Calculated properties

Q: What does r²SCAN+D3(BJ) give for F6 Fr3 Sc1 (I4/m) (on the lattice of Fr3LuF6)?
A: The computed band gap is 6.31 eV.

Q: What does GGA-PBEsol give for Ca6 Hf1 S3 Se5 (Fmm2)?
A: The computed band gap is 1.81 eV.

Task: estimate the QSGW result for double perovskite Ba2CdWO6.
Answer: computed band gap 5.63 eV

Task: estimate the PET-MAD-S 1.6 (machine-learned potential) result for Al1 C4 Nb1 Ti6 (P-6m2).
Answer: bulk modulus 163 GPa

Task: estimate the PET-OMat-S (machine-learned potential) result for Co1 Ni1 Ta4 (I422).
Answer: volume 15.6 Å³ per atom

Q: What does GGA-PBEsol give for Cd1 Ga4 P4 Se1 (R3m)?
A: The mean electron effective mass is 0.10 electron masses.

Q: What does r²SCAN give for Al1 Ba1 Cu2 S4 (I-42m)?
A: The density is 4.150 g/cm³, the mean distance to the nearest neighbour is 2.395 Å, the lattice constant a is 6.396 Å, the lattice constant c is 8.211 Å and the mean distance from the Cu site to its 4 nearest neighbours is 2.407 Å.

Task: estimate the TM result for CsCl-type MoAl.
Answer: formation energy 0.11 eV per atom

Q: What does HSE03 give for V2Fe (Fddd)?
A: The volume is 12.0 Å³ per atom.

Q: What does PET-OMat-S+D3(BJ) (machine-learned potential) give for S5 Se1 Sn2 Zr1 (P3m1) (+0.8% biaxial strain in the (0001) plane)?
A: The lowest optical phonon at the zone centre (negative if imaginary) is 22.90 cm⁻¹.

Task: estimate the PBE0 result for Cl2 I1 Na1 (C2/c) (+2% biaxial strain in the (001) plane, other dimensions held).
Answer: computed band gap 3.40 eV

Q: What does DFT-LDA give for Co1 Pd1 Si4 (R-3m)?
A: The computed band gap is 0.00 eV.

Task: estimate the HSE result for S2 Sc3 Se1 (Immm).
Answer: formation energy -1.93 eV per atom

Task: estimate the HSE result for TiNbMoCu (F-43m) (+0.5% biaxial strain in the (001) plane).
Answer: volume 15.5 Å³ per atom

Q: What does r²SCAN give for Cd1 Mg1 Pd3 Si1 (R3m) (+1.6% uniaxial strain along [1-100]) (remark: without LO-TO splitting)?
A: The highest zone-center phonon frequency is 348 cm⁻¹.

Task: estimate the HISS result for ZnCd3S4 (P-43m) (remark: doubtful: it includes the strain energy of another functional's geometry).
Answer: energy of mixing from ZnS and CdS in the F-43m structure 11.70 meV/atom

Q: What does GGA-PBEsol give for K1 Na1 S4 Ta2 (P-3m1)?
A: The formation energy is -1.24 eV per atom.

Task: estimate the DFT-LDA result for Co1 Ga1 Ti2 (F-43m) (remark: without LO-TO splitting).
Answer: highest zone-center phonon frequency 278 cm⁻¹

In the lab, unstrained SiS2 (I-42d) shows a volume of 21.34 Å³/atom (diffraction).
Q: What does PET-MAD-S 1.6 (machine-learned potential) give for tetragonal SiS<sub>2</sub> (I-42d) (-4.5% uniaxial strain along [001])?
A: The volume is 22.3 Å³ per atom.

Task: estimate the PET-MAD-S 1.6 (machine-learned potential) result for Mo4 Sc1 Zr1 (F-43m).
Answer: volume 18.3 Å³ per atom

Q: What does r²SCAN give for Cl2 P1 Zn2 (C2/m) (on the lattice of Hg2PCl2) (remark: without LO-TO splitting)?
A: The highest zone-center phonon frequency is 393 cm⁻¹.

Q: What does AM05 give for V4Pt (R-3m)?
A: The formation energy is -0.29 eV per atom.

Task: estimate the HSE result for CuO (P42/mmc) (on the lattice of AgO).
Answer: lowest optical phonon at the zone centre (negative if imaginary) 104.1 cm⁻¹

Q: What does rev-vdW-DF2 give for Br6 F3 Lu2 Y1 (C2/m)?
A: The formation energy is -2.83 eV per atom.

Q: What does r²SCAN give for C1 N3 Ti4 (Pmmm)?
A: The elastic Debye temperature is 966.9 K.

Q: What does r²SCAN give for TaNb3C2N2 (P3m1)?
A: The lattice constant a is 3.001 Å, the lattice constant c is 11.46 Å, the density is 9.505 g/cm³ and the mean distance to the nearest neighbour is 2.224 Å.

Q: What does TM give for hexagonal TiB<sub>2</sub>?
A: The density of states within about 0.4 eV of the Fermi level is 0.138 states/eV per atom.

Task: estimate the r²SCAN result for Cu2 Ge1 P4 Sn1 (I-4).
Answer: density of states within about 0.2 eV of the Fermi level 0.484 states/eV per atom

Experimentally, unstrained Al1 Cu2 Ti1 (Fm-3m) has a volume of 13.66 Å³/atom (diffraction).
Q: What does HSE give for Al1 Cu2 Ti1 (Fm-3m) (+3% uniaxial strain along [110])?
A: The volume is 13.7 Å³ per atom.

Task: estimate the MACE-MPA-0 (machine-learned potential) result for Al1 Ga3 P2 Sb2 (P3m1).
Answer: lowest optical phonon at the zone centre (negative if imaginary) 38.20 cm⁻¹

Q: What does DD-RSH-CAM give for Cd3 S2 Te2 Zn1 (R3m)?
A: The computed smallest direct gap is 1.249 eV.

Task: estimate the r²SCAN+SOC result for Ge5 S1 Se1 Te3 (Cm) (+1% biaxial strain in the (001) plane).
Answer: energy relative to the unstrained cell 0.828 meV/atom and mean in-plane stress, positive in tension 0.497 GPa